Relaxed structures from a DFT study of Cu on Cd's site in CdS (P63mc)

They can include metastable forms and reference structures, such as a clean host or a free molecule. Learned potentials proposed many of the starting structures, and made any amorphous part.

A periodic cell (Cd23CuS24, charge +2, atomic moments summing to 0.8 μB), relaxed in r2SCAN+rVV10 with forces of up to 0.17 eV/Å left:
48
Lattice="8.2872 0 -6.7361 -4.1436 7.1769 -6.7361 4.1436 7.1769 6.7361" pbc="T T T"
Cd 6.123 8.322 -10.252
Cd 1.854 8.24 -9.898
S 6.156 8.384 -7.711
S 4.168 4.756 -7.606
S 2.082 8.367 -7.442
Cd 6.207 6.007 -6.8
Cd 2.098 5.948 -6.714
Cd 0.016 9.6 -6.695
Cd 4.17 9.594 -6.717
Cd 6.237 12.957 -6.615
Cd 4.124 2.521 -6.537
S 7.147 1.797 -6.168
S 8.002 2.265 -4.33
S -2.15 5.936 -4.251
S 6.146 5.988 -4.281
S 8.191 9.586 -4.335
S 2.068 5.973 -4.185
S -0.069 9.543 -4.171
S 4.117 9.545 -4.19
S 4.065 2.371 -4.065
S 6.143 13.122 -4.147
Cd -0.041 4.817 -3.477
Cd 8.17 4.773 -3.488
Cd 2.033 8.363 -3.364
Cd 6.193 8.352 -3.394
Cd 8.246 11.923 -3.39
Cd 4.129 4.798 -3.341
Cd 4.081 11.898 -3.315
S -0.007 4.803 -0.918
S 8.33 4.799 -0.943
S 6.412 8.367 -0.858
S -0.017 12.026 -0.93
S 2.076 1.214 -0.796
S 4.205 4.792 -0.821
S 2.111 8.395 -0.795
S 4.147 11.97 -0.8
Cu 0.529 2.727 -0.559
Cd -0.056 9.591 -0.187
Cd 2.101 5.951 -0.105
Cd 4.279 9.552 -0.089
Cd 6.277 5.984 -0.008
Cd 2.046 13.143 -0.025
S 2.005 5.896 2.471
S 6.217 5.95 2.51
S 4.163 9.567 2.501
Cd 2.024 8.362 2.641
Cd 4.128 4.78 3.269
Cd 6.144 8.285 3.404
